LiSbSe2 (P21/m, #11), (010) surface, t_film = 8.6 Å by revPBE+D3(BJ) -> ionization potential 4.96 eV
SiC (P3m1, #156), (11-20) surface, t_film = 4.6 Å by HSE -> work function 4.84 eV [observed: SiC (hexagonal (listed as wurtzite), P63mc): work function 4.4 eV]
RuTi, (110) thin film, thickness ≈ 9 Å, Nb substituted for the outermost Ti by r²SCAN -> work function 4.55 eV
Sn3Ge2Si (P3m1) by r²SCAN (remark: doubtful: it includes the strain energy of another functional's geometry) -> energy of formation 0.07 eV per atom
MnP-type PtGe (Pnma, #62) by GGA-PBEsol -> density 13.75 g/cm³, mean distance to the nearest neighbour 2.485 Å, lattice constant a 5.739 Å, lattice constant b 3.714 Å, lattice constant c 6.068 Å, mean distance from Ge to its 8 nearest neighbours 2.691 Å [observed: a = 5.719, b = 3.697, c = 6.084 Å (diffraction, on the paper's own axes)]
Ge2SiN4 (Cc), Ga substituting for Ge (site 1 of 2), 1 in 8 by GGA-PBEsol (remark: doubtful: it includes the strain energy of another functional's geometry) -> substitution energy 0.34 eV
B1 PbTe, (001) surface, t_film = 13.1 Å by LDA -> theoretical smallest direct gap 1.046 eV [observed: bulk PbTe (rocksalt, Fm-3m): smallest direct gap 0.32 eV (300 K)]
SnSi7C8 (Cm, #8) by HSE06@PBE -> theoretical widest gap near the Fermi level 2.551 eV, theoretical gap between filled and empty levels 2.551 eV
Li2NbO2 (P-3m1, #164) by GGA-PBEsol -> volume 8.8 Å³ per atom
Sn3PbO4, neutral Sn vacancy (site 1 of 2) in a sheet, 32-atom cell by GGA-PBEsol -> net spin moment of the cell 2 μB, largest spin moment on one atom 0.101 μB
MgZn3O4 (Amm2), neutral Zn vacancy (site 1 of 2), 32-atom cell by r²SCAN -> net spin moment of the cell 1.998 μB, largest spin moment on one atom 0.337 μB
CuSe (P4/nmm, #129), freestanding sheet, 2-layer-thick film by PBE+D3(BJ) -> cleavage energy 0.80 J/m²
Pb2O3 (P21/c), (010) surface, 8.6 Å film by GGA-PBE -> mean distance to the nearest neighbour 2.171 Å, distance between the film's outermost nuclei 7.661 Å, shortest distance between two atoms 2.064 Å
Pt4AlTlP3I3 (P3m1, #156) by PET-OMAD-S (machine-learned potential) -> energy of formation -0.29 eV per atom
NiAl (P213), (001) surface, 6.9 Å film by GGA-PBE -> work function 4.41 eV [observed: NiAl (CsCl structure (B2), Pm-3m): work function 4.81 eV ((110) face, photoemission low-energy cutoff)]
Al4P2AsSb (R3m) by LAK -> theoretical widest gap near the Fermi level 0.855 eV, theoretical gap between filled and empty levels 0.855 eV
Ti2CN (R-3m, #166), neutral carbon vacancy, 28 atoms per supercell by r²SCAN -> mean outward shift of the defect site's first shell of neighbours 0.110 Å, largest shift of a host atom 0.114 Å
CGeSi14 (P-42m, #111) by GGA-PBE -> lattice constant a 5.356 Å, lattice constant c 10.65 Å
vacancy-ordered double perovskite Rb2SnBr6, barium-on-rubidium substitution, on 1 of 8 sublattice sites by optB88-vdW -> theoretical widest gap near the Fermi level 2.033 eV, theoretical gap between filled and empty levels 0.000 eV
V2Si3C5 (P3m1), neutral Si vacancy (site 2 of 3), 40-atom cell by r²SCAN -> density of states within about 0.4 eV of the Fermi level 0.385 states/eV per atom
Si3C (R3m, #160), magnesium-on-silicon substitution (next to 3 C), on 1 of 21 sublattice sites by r²SCAN -> substitution energy -1.35 eV
SrPbHf2O6 (I-42m), (100) surface, 8.6 Å film by MACE-MPA-0 (machine-learned potential) -> surface energy 1.10 J/m²
In3Al2P5 (R3m, #160), (11-20) surface, t_film = 4.1 Å by GGA-PBE -> electron affinity 3.65 eV
GaBS2 (P-6m2, #187), with -1.2% equibiaxial strain parallel to (0001) in the ordered crystal's frame by r²SCAN -> theoretical widest gap near the Fermi level 1.544 eV, theoretical gap between filled and empty levels 1.544 eV
MoCr2Ge6 (C222, #21), (001) surface, t_film = 6.7 Å by r²SCAN (remark: doubtful) -> work function 4.51 eV
Y2CdZrO6 (P21/c), (001) surface, 11.5 Å film by GGA-PBE -> surface energy 1.12 J/m²
Hf4TiCrN6 (Cmmm) by PET-OMat-S (machine-learned potential) -> energy of formation -1.57 eV per atom
Co2HfSi2 (I4/mmm), (100) surface, 7.4 Å film by GGA-PBEsol -> mean distance to the nearest neighbour 2.314 Å, distance between the film's outermost nuclei 5.866 Å, shortest distance between two atoms 2.176 Å
In2SeS (P63mc, #186) by LDA (remark: doubtful: it includes the strain energy of another functional's geometry) -> energy of formation -0.53 eV per atom
LiMnNbO4 (P4322, #95) by PBE+U -> largest spin moment on one atom 4.631 μB
AlSe (C2/m) by r²SCAN+D3(BJ) -> energy of formation -0.75 eV per atom
K4ZnP2 (R-3m, #166), (11-20) surface, t_film = 8.5 Å by HSE06@PBE -> theoretical band gap 0.87 eV